DFT results

Formula, Symmetry, Case, Method, Remark, Result, expt.
TcW₅SrCs₉O₂₄, P1, -, hybrid DFT (HSE06), -, formation enthalpy -2.18 eV per atom, -
HP-bismuth(III) oxide, P31c, -, DFT (r2SCAN), -, shear modulus of elasticity 33 GPa; E-modulus 78 GPa, "Bi2O3 (β (tetragonal)): Young's modulus = 90 GPa (490 nm film on fused quartz, (021) oriented, nanoindentation)"
Nb₂CrO₃, P4/mmm, "double counting: fixed, bands: r2scan, kelvin: 600", "r2SCAN+DMFT at 600 K with a fixed double counting, paramagnetic", -, paramagnetic DMFT band gap 0.0 eV; largest screened local moment along one axis from paramagnetic DMFT 1.75 μB; largest instantaneous local magnetic moment along one axis from DMFT 2.31 μB, -
lutetium tellurate (Lu₂TeO₆), Aea2, treated as non-magnetic, DFT (r2SCAN), -, density ρ 8.40 g/cm3; atomisation energy per atom 5.76 eV per atom, -
Mo₂BaO₆, R3m, -, DFT (r2SCAN), -, volume 15.4 Å3/atom, -
CuPtS2, Pnnm, -, r2SCAN+rVV10, -, magnetic moment per atom 0.00 Bohr magnetons per atom, -
CoLa₂SrO₆, Cmc2₁, -, r2SCAN+U, -, magnetic moment per atom 0.00 Bohr magnetons per atom, -
LaAu3S3, Fddd, -, r2SCAN+rVV10, -, density ρ 8.07 g/cm3; atomisation energy per atom 4.43 eV per atom, -
Cd₂Mn₄Sr₂BaAs₄, I4/mmm, -, DFT (r2SCAN), -, density ρ 5.49 g/cm3; decomposition energy (negative if stable) 58 meV per atom; atomisation energy per atom 3.26 eV per atom; DOS at E_F 0.33 per eV per atom, -
Ru₄TiCr₂MgBa₈O₂₄, P4/mmm, -, DFT (r2SCAN), -, density ρ 6.72 g/cm3; decomposition energy (negative if stable) 31 meV per atom; atomisation energy per atom 5.56 eV per atom, -
Re₂RuO₆, Pbcn, "double counting: following, bands: r2scan, kelvin: 600", "r2SCAN+DMFT at 600 K, paramagnetic", -, DMFT quasiparticle mass enhancement m*/m_b 1.02; DMFT Sommerfeld coefficient C_el/T per formula unit 3.7 mJ/(mol K²); largest screened local moment along one axis from paramagnetic DMFT 0.05 μB; largest instantaneous local magnetic moment along one axis from DMFT 1.32 μB, -
orthorhombic neodymium chromite, -, -, a study of an altermagnet's splitting in HSE06 (with r2SCAN+U's k-mesh correction), from a coarse k-mesh, mean altermagnetic spin-splitting energy calculated with the HSE06 hybrid functional 0.018 eV, -
MgAu4Al3, R3, -, DFT (r2SCAN), -, density ρ 11.10 g/cm3; decomposition energy (negative if stable) 72 meV per atom; atomisation energy per atom 3.67 eV per atom; DOS at E_F 0.31 per eV per atom, -
NaBaFe3O6, Ia-3, -, r2SCAN+U, -, density ρ 4.47 g/cm3; decomposition energy (negative if stable) 197 meV per atom, -
Fe₅Y, F4̄3m, -, DFT (r2SCAN), -, magnetic moment per atom 2.04 Bohr magnetons per atom, -
VBi₂Te₅, R3̄m, -, r2SCAN+rVV10, the magnetic order is undecided, magnetic moment per atom 0.20 Bohr magnetons per atom, -
ZrInMgN₃, P6₃mc, -, DFT (r2SCAN), -, density ρ 5.92 g/cm3; decomposition energy (negative if stable) 104 meV per atom; atomisation energy per atom 5.03 eV per atom, -
ScFeSb₂O₆, Pc, -, r2SCAN+U+rVV10, -, largest site-resolved magnetic moment 3.89 μB; volume magnetization μ_0M 0.00 T; E(lowest non-FM order) − E(FM) -166 meV per magnetic atom, -
copper(I) selenide (Cu₂Se), P2₁/c, treated as non-magnetic, r2SCAN+rVV10, -, formation enthalpy -0.12 eV per atom, "Cu2Se (P21/c): formation enthalpy = -59.31 kJ/mol (powder, 298.15 K, calorimetry)"
SnMn₂, Fm3̄m, -, r2SCAN+rVV10, -, density ρ 5.89 g/cm3; atomisation energy per atom 3.38 eV per atom, -
Sc₄Cu₄O₉, P2₁/m, -, r2SCAN+U, -, density ρ 4.61 g/cm3, -
Cu₂Mn, C2/m, -, DFT (r2SCAN), -, E(lowest non-FM order) − E(FM) -179 meV per magnetic atom, -
Al2MoTe4, Cmcm, -, r2SCAN+rVV10, -, calculated E_g 0.00 eV, -
(201) marcasite-type cobalt diarsenide surface, -, treated as non-magnetic, DFT (r2SCAN), -, work function 4.88 eV, -
GaMo3N5, P31m, -, DFT (r2SCAN), the magnetic order is undecided, largest site-resolved magnetic moment 0.18 μB; volume magnetization μ_0M 0.01 T; magnitude of the spin polarisation of the Fermi-level density of states 63 %; E(lowest non-FM order) − E(FM) 0.0 meV per magnetic atom, -
cobalt monohydride (CoH), P6₃/mmc, -, DFT (r2SCAN), -, magnetic moment per atom 0.76 Bohr magnetons per atom, -
AgSiTe₂, Pc, -, r2SCAN+rVV10, -, volume 29.6 Å3/atom, -
γ-lithium iron(III) oxide, I4₁/amd, -, r2SCAN+U, -, calculated minimum vertical gap between the valence and conduction bands 2.58 eV, -
MnCo2Ga4, P4/mmm, -, DFT (r2SCAN), -, volume 13.7 Å3/atom, -
MnNi2Bi, P4/mmm, -, r2SCAN+rVV10, -, largest site-resolved magnetic moment 3.93 μB; volume magnetization μ_0M 0.00 T; magnitude of the spin polarisation of the Fermi-level density of states 0.00 %; E(lowest non-FM order) − E(FM) -32 meV per magnetic atom, -
full-Heusler TiMn₂Si, -, "double counting: fixed, bands: pbesol, kelvin: 600", "PBEsol+DMFT at 600 K with a fixed double counting, paramagnetic", -, paramagnetic DMFT band gap 0.0 eV; DMFT quasiparticle mass enhancement m*/m_b 1.94; DMFT Sommerfeld coefficient C_el/T per formula unit 26.3 mJ/(mol K²); largest screened local moment along one axis from paramagnetic DMFT 0.84 μB; largest instantaneous local magnetic moment along one axis from DMFT 2.06 μB, -
BaSr5As3, P-1, -, DFT (r2SCAN), -, density ρ 4.10 g/cm3; decomposition energy (negative if stable) 38 meV per atom; atomisation energy per atom 3.28 eV per atom; DOS at E_F 0.09 per eV per atom, -